DFT results

rutile GeO2 (P42/mnm), (100) surface, 11.1 Å film | r²SCAN | ionisation energy: 8.85 eV
PbAs$_2$O$_6$ (P-31m, trigonal), (11-20) slab, 5.0 Å film | GGA-PBEsol | ionisation energy: 6.81 eV
Li$_2$PdO$_2$ (lithium palladium oxide) (Immm, orthorhombic), (010) slab, 7.6 Å film | GGA-PBEsol | ionisation energy: 4.05 eV
β-trisilicon tetranitride, (0001) slab, 4.4 Å film | LDA | ionisation energy: 6.11 eV
NaInTe$_2$ (sodium indium telluride) (I4/mcm, tetragonal), (101) slab, 10.8 Å film | PBE0@PBE | ionisation energy: 5.74 eV
ZnWO$_4$ (zinc tungsten oxide) (P2/c, monoclinic), (001) slab, 7.4 Å film | GGA-PBEsol | ionisation energy: 7.60 eV
3R-molybdenum(IV) selenide, sheet, 4 layers | PBE0@PBE (remark: doubtful) | ionisation energy: 5.49 eV
Mo4Se7S, neutral Se vacancy (site 1 of 3) in a sheet, 36-atom cell | r²SCAN (remark: doubtful) | ionisation energy: 5.55 eV
Bi2OSe2, sheet | r²SCAN | ionisation energy: 5.50 eV
GeBiSbTe4 (#160), 2D slab, number of layers: 1 | r²SCAN+rVV10 (remark: doubtful) | ionisation energy: 5.35 eV
Zn$_2$SSe (R3m, rhombohedral), (11-20) slab, 7.8 Å film | PBE+D3(BJ) | ionisation energy: 5.84 eV
GaS (gallium monosulfide), sheet | GGA-PBEsol | ionisation energy: 6.27 eV
Cd3Hg2SeTe4 (I-4m2), (100) surface, 4.6 Å film | WC | ionisation energy: 5.28 eV
GaAlO$_3$ (gallium aluminum oxide) (R-3, rhombohedral), (0001) slab, 13.4 Å film | GGA-PBE | ionisation energy: 6.51 eV
zinc blende SiGe (F-43m, cubic), (110) slab, 13.8 Å film, hydrogen-capped | GGA-PBE | ionisation energy: 4.47 eV
SrCaH4 (Pmc21), (010) surface, 13.9 Å film | BLYP+D3(BJ) | ionisation energy: 3.67 eV
AlN (aluminium nitride) (F-43m, cubic), (110) slab, 9.2 Å film | r²SCAN | ionisation energy: 5.83 eV [experimental value: AlN (P63mc): ionisation energy = 9.5 eV (air-exposed epitaxial film, unchanged after sputter and anneal, synchrotron ARUPS)]
Si$_2$GeSn (P3m1, trigonal), (11-20) slab, 6.1 Å film, hydrogen-capped | GGA-PBEsol | ionisation energy: 5.03 eV
tetragonal yttrium oxide chloride (P4/nmm, tetragonal), (100) slab, 5.9 Å film | GGA-PBE | ionisation energy: 6.68 eV
CrSiTe$_3$ (chromium silicon tritelluride), neutral Cr-on-Si antisite defect in a sheet, 30-atom cell | LDA (remark: doubtful) | ionisation energy: 5.29 eV
In2Al3As5 (R3m), (11-20) surface, 4.1 Å film | GGA-PBE | ionisation energy: 5.29 eV
rhombohedral molybdenum(IV) sulfide, sheet, 3 layers | r²SCAN+rVV10 (remark: doubtful) | ionisation energy: 5.52 eV [experimental value: MoS2 (2H monolayer, P63/mmc): ionisation energy = 6.02 eV (monolayer, UPS)]
Li$_3$Bi (trilithium bismuthide) (P6$_3$/mmc, hexagonal), (0001) slab, 8.5 Å film | GGA-PBEsol | ionisation energy: 3.04 eV [experimental value: Li3Bi (Fm-3m): ionisation energy = 3.6 eV (photoemissive threshold)]
GaP, (110) film, about 10 Å thick, with As for the outermost P | HSE06@PBE | ionisation energy: 5.40 eV